Formula; Symmetry; Case; Theory; Remark; Result; observed
(112̄0)-oriented YNi₂CuGa₄ surface; R3̄m, rhombohedral; thickness t = 8.1 Å; PBEsol; -; calculated band-gap energy 0.00 eV; -
ZrSiO₄; I4₁/amd, tetragonal; C(Si) center, 12.5% C substitution; HSE06; -; "calculated largest Eg near the Fermi energy 6.195 eV; calculated E_LUMO − E_HOMO 6.195 eV"; undoped ZrSiO4 (I41/amd): band gap 7.1 eV (estimate from synchrotron-excited luminescence spectra)
Sc₆MnGa₅; Immm, orthorhombic; -; SG4; -; average DOS within approximately ±0.4 eV of the Fermi level 0.428 states/eV per atom; -
(100)-oriented CoPSe surface; P2₁/c, monoclinic; thickness t = 16.6 Å; r2SCAN; -; γ_surf 0.61 J/m2; -
Cu₂FeAlO₄; P3̄m1, trigonal; -; PBEsol; "doubtful; without LO-TO splitting"; highest phonon wavenumber at q = 0 (without LO–TO splitting) 775 cm^-1; -
FeNi₄Al₃; Cmmm, orthorhombic; -; PET-OMat-S (machine-learned potential); not the ground state; Debye temperature from elastic constants 429.9 K; -
IrPd2Te6; P-31m; (10-10) surface, 12.3 Å film; r2SCAN+SOC; -; average DOS within approximately ±0.2 eV of the Fermi level 0.533 states/eV per atom; -
CsAcS₂; R3m, rhombohedral; Ac(Cs)⁰ center, 28 atoms per supercell; r2SCAN; doubtful: the moment doesn't fit the electron count, so bands are partly filled on this k-mesh; "calculated largest Eg near the Fermi energy 2.753 eV; calculated E_LUMO − E_HOMO 0.000 eV"; -
MnB₄; -; film, in (010) orientation,, approximately 11 Å thick, with C on the outermost B sites; PBEsol; doubtful; magnetic moment per atom 0.14 μB per atom; -
Pt₅S₅Se₃Te₂; P3m1, trigonal; Pt(Se)⁰ center (site 2 of 3), 45-atom supercell, referenced to the pure elements; r2SCAN+D3(BJ)-ATM; -; formation energy 1.08 eV; -
Au₂Zn₂In; I4/mmm, tetragonal; Pb(In) center, 1-in-5 replacement; PBEsol; -; substitutional energy 0.02 eV; -
(101̄0)-oriented CdCo₂F₆ surface; P3̄1m, trigonal; thickness t = 13.4 Å; HISS; -; magnetic moment per atom 0.67 μB per atom; -
Sr2GeO4; P21/c; In substituting for Ge, 1 in 4; PBEsol; -; "total magnetic moment per cell 1 μB; maximum spin magnetic moment on a single atom 0.487 μB"; -
B20 NiSi; P213; C substituting for Si, 1 in 16; r2SCAN+SOC; -; substitutional energy 3.61 eV; -
Mg₅CdSSe₅; P31m, trigonal; -; PBEsol+D3(BJ); -; electron band mass 0.18 m_e; -
LaSc2Ga2; I4/mmm; Nb substituting for Sc, 1 in 10; r2SCAN+SOC; doubtful: it includes the strain energy of another functional's geometry; substitutional energy 0.88 eV; -
(010)-oriented Mg₂C₃ surface; C2/m, monoclinic; thickness t = 11.6 Å; PBEsol; -; VBM depth below vacuum 4.27 eV; -
NiGaSn₂O₆; R3, rhombohedral; -; PBEsol; -; "average DOS within approximately ±0.4 eV of the Fermi level 0.250 states/eV per atom; spin polarisation in the vicinity of the Fermi level -76.08 %; maximum spin magnetic moment on a single atom 1.317 μB"; -
Hf2Sn3S4Se6; P3m1; neutral Hf vacancy (next to 6 S), 45-atom cell, from the pure elements; r2SCAN+D3(BJ); -; formation energy 9.61 eV; -
Y₂CI₂; P3̄m1, trigonal; v(Y)⁰ center, 45-atom supercell, referenced to the pure elements; rVV10; doubtful; formation energy 5.91 eV; -
Na₂MnSnO₄; P2/m, monoclinic; Hᵢ⁰ center, 32 atoms per supercell; r2SCAN; -; "average DOS within approximately ±0.4 eV of the Fermi level 0.056 states/eV per atom; spin polarisation in the vicinity of the Fermi level -3.70 %; total magnetic moment per cell 19.89 μB; maximum spin magnetic moment on a single atom 4.363 μB"; -
YWN₃; C2/m, monoclinic; -; HSE06; -; volume per atom 14.3 Å³/atom; -
K₂Sc₂As₂O; I4/mmm, tetragonal; Sr(K) center, 1-in-10 replacement; HSE06; doubtful: it includes the strain energy of another functional's geometry; substitutional energy -0.92 eV; -
Ca₈Zn₆CdIn; Cmmm, orthorhombic; -; N12; -; calculated band-gap energy 0.00 eV; -